First-principles data

With GGA-PBE, we obtain for InAl$_2$NAs$_2$ [#119] (under biaxial strain of -1% in the (001) plane) a calculated band gap of 0.00 eV.
With r²SCAN, we obtain for ordered K$_{0.75}$Na$_{0.25}$I [#221] a calculated band gap of 4.32 eV.
With HSE06@PBE, we obtain for RbO$_3$Br [#160] a calculated band gap of 5.26 eV.
With PBE0@PBE, we obtain for ordered BeTe$_{0.25}$S$_{0.75}$ [#215] a calculated band gap of 3.25 eV.
Calculations on InAl2PAs2 [I-4m2] (+1.5% biaxial strain in the (001) plane, other dimensions held) with B3LYP yield a calculated band gap of 2.31 eV.
Calculations on GaBP$_2$ [#156] (under biaxial strain of -1% in the (0001) plane) with GGA-PBEsol (remark: doubtful: the gap is so narrow that the bands may be crossed or inverted) yield a calculated band gap of 0.11 eV.
Calculations on YAlN$_2$ [#156] (+3% equibiaxial strain in (0001), other strain components zero) with GGA-PBEsol yield a calculated band gap of 1.62 eV.
With mBJ, we obtain for zinc-blende ZnS [F-43m] (-1.6% uniaxial strain along [111]) a calculated band gap of 3.76 eV. As measured, unstrained ZnS (β, F-43m) has a band gap of 3.66 eV.
With HSE06@PBE, we obtain for C [#227] (P = 5 GPa) a calculated band gap of 5.31 eV. In experiments on C (diamond, Fd-3m) at ambient pressure, the band gap is 5.4 eV (298 K).
Calculations on CuAu-ordered GaP$_{0.5}$As$_{0.5}$ [#115] with PBE+D3(BJ) yield a calculated band gap of 1.08 eV. In experiments on GaP0.5As0.5 (alloy, F-43m), the band gap is 2.05 eV.
With GGA-PBEsol, we obtain for ScMgGe [#186] (at the lattice parameters of ScAuGe) a calculated band gap of 0.00 eV.
Calculations on CsAu [#221] (under biaxial strain of +2.4% in the (110) plane) with GW (G0W0@PBE) yield a calculated band gap of 1.94 eV. When unstrained CsAu (Pm-3m) is measured, the optical gap is 2.6 eV (optical absorption).
Calculations on rhombohedral perovskite KNbO$_3$ (under biaxial strain of -0.75% in the (0001) plane) with GW (G0W0@PBE) yield a calculated band gap of 3.38 eV.
With GW (G0W0@PBEsol), we obtain for Sc$_2$AlN$_3$ [#164] (under biaxial strain of +3% in the (10-10) plane) a calculated band gap of 1.44 eV.
With HSE06@PBE, we obtain for tetragonal BaO$_2$ a calculated band gap of 3.89 eV.
Calculations on Cs$_4$ClF$_3$ [#221] with HSE06@PBE yield a calculated band gap of 6.68 eV.
With HSE06@PBE, we obtain for LiBSiO$_4$ [#82] a calculated band gap of 8.48 eV.
Calculations on Nb$_6$InSn [#200] with AM05 yield a calculated band gap of 0.00 eV.
With HSE06@PBE, we obtain for ordered CaSe$_{0.5}$S$_{0.5}$ [#123] a calculated band gap of 3.25 eV.
Calculations on ordered In$_{0.5}$Ga$_{0.5}$P [#166] with r²SCAN yield a calculated band gap of 0.00 eV. Experiment gives In0.5Ga0.5P (alloy, F-43m) a band gap of 1.9 eV (298 K, direct, random alloy (disordered Ga/In)).
With HSE06@PBE, we obtain for zincblende ZnO a calculated band gap of 2.44 eV. In experiments on it, the band gap is 3.27 eV (zinc blende).
With r²SCAN, we obtain for rocksalt NbC (+0.75% axial strain in the [001] direction) a calculated band gap of 0.00 eV. In the lab, unstrained NbC (Fm-3m) shows a band gap of 0 eV (a metal, no gap).
With revTPSS, we obtain for ordered InP$_{0.75}$As$_{0.25}$ [#121] a calculated band gap of 0.53 eV.
Calculations on YNiC$_2$ [#38] with GGA-PBE yield a calculated band gap of 0.00 eV.